In experiments on AlCo2Ta (Fm-3m), the ordered moment is 0.75 μB (for Co). PBE predicts that AlCo2Ta in #123 has a spin polarisation near the Fermi level of 22.01 % and a largest spin moment on one atom of 0.888 μB.
PBE predicts that Bi substituting for Ta (6-fold site) in Ta3CN2 in Cm (1 in 18) has a substitution energy of 7.96 eV.
HSE06 predicts that As3Ga2In3P2(11-20) in #160 (8.2 Å film) has a computed smallest direct gap of 1.833 eV.
RPBE gives CMoTi(11-20) in #156 (7.5 Å film) a work function of 2.87 eV.
PBE predicts that BInNP in #160 has a bulk modulus of 124 GPa.
LDA predicts that the (001) surface of La4Y2O9 in C2/m (8.8 Å film) has a computed smallest direct gap of 3.535 eV.
r2SCAN predicts that Sn-site Bi in Cu3Sn in #194 (1 in 6) has a substitution energy of 0.88 eV.
PBEsol gives MgNi2P(100) in #62 (12.8 Å film) a work function of 3.51 eV.
In the lab, AlSb (F-43m) shows a smallest direct gap of 2.3 eV (300 K). LDA predicts that AlSb in F-43m has a computed smallest direct gap of 1.250 eV.
PBE gives Li substituting for Ag (site 1 of 5) in Ag5CuSn2 in Pm (1 in 20) (remark: doubtful: it includes the strain energy of another functional's geometry) a substitution energy of -0.79 eV.
PBE+D3(BJ) gives HfSe6Zr2 in #12 a mean spacing of the layers of 6.051 Å.
PBE predicts that matlockite-type BaFI(100) in #129 (9.2 Å film) has an electron affinity of 0.89 eV.
PBE gives O-site As (next to 2 Ti) in Ba3O9TaTi2 in #164 (1 in 18) a substitution energy of 6.92 eV.
PBEsol gives a neutral Ta vacancy in C2SiTa in #160 (28-atom cell, from the pure elements) a formation energy of 3.78 eV.
LDA gives ReSTe(001) in #216 (15.0 Å film) (remark: doubtful: it includes the strain energy of another functional's geometry) a surface energy of 0.75 J/m².
PBEsol predicts that Ga substituting for Al in Pt6ZnAl in P4/mmm (1 in 4) has a lattice constant a of 3.880 Å, a lattice constant c of 7.735 Å, a mean distance from the doped site to its 12 nearest neighbours of 2.743 Å and a change in volume per atom of 0.195 %.
PBE+D3(BJ) predicts that a free-standing 2D crystal of HfSSe in #12 (3 layers) has a cleavage energy of 0.42 J/m².
LDA gives B2 AlFe(110) (4.0 Å film) a density of states within about 0.2 eV of the Fermi level of 1.085 states/eV per atom, a spin polarisation near the Fermi level of -56.96 % and a largest spin moment on one atom of 1.868 μB.
LDA gives Pt3S2Se4(010) in #8 (7.4 Å film) a surface energy of 1.35 J/m².
PBE predicts that the (001) surface of IrPd2NiGe2 in P-4m2 (19.1 Å film) has a work function of 4.62 eV.
revPBE predicts that Al4Ni(001) in #87 (7.7 Å film) has a work function of 4.07 eV.
LDA predicts that AgCo in #194 has a net magnetic moment of 0.86 μB per atom.
PBEsol predicts that C3NbTa2(10-10) in #164 (5.4 Å film) has a density of states within about 0.2 eV of the Fermi level of 0.365 states/eV per atom.
HSE06@PBE gives the (010) surface of InAlGa2P4 in Cm (5.9 Å film) a computed smallest direct gap of 1.845 eV.